TiRuAl₅ in P4/mmm; r2SCAN; volume 16.0 Å3/atom
huanzalaite (magnesium wolframate); SCAN+rVV10; volume 10.8 Å3/atom [experiment: volume = 10.98 Å³/atom (diffraction)]
CaAuP in P6₃/mmc; PET-MAD-S 1.6 (machine-learned potential); volume 20.9 Å3/atom [experiment: volume = 20.47 Å³/atom (diffraction)]
CuPt-ordered InGaP₂, ε_biax = +2% in the (101̄0) plane; GFN1-xTB (tight binding); volume 24.7 Å3/atom
SnMo₃S₆Te₂ in P3m1; r2SCAN+D3(BJ); volume 20.7 Å3/atom
D019 Ni₃In, -0.8% [11̄00] uniaxial strain; r2SCAN; volume 12.6 Å3/atom
BaSnF6 in R-3m, -2% uniaxial strain along [11-20]; HSE06; volume 15.4 Å3/atom
BaMgO₂ in P4/nmm; rigid-ion Morse (force field); volume 15.2 Å3/atom
YHTeSe in Pm; vdW-DF2; volume 29.8 Å3/atom
CdSb₂ in I4₁22; PBEsol; volume 30.6 Å3/atom
FrYO₂ in P6₃/mmc; r2SCAN; volume 19.2 Å3/atom
WMoPt4 in P4/mmm, +2.4% uniaxial strain along [001]; EAM (force field); volume 15.6 Å3/atom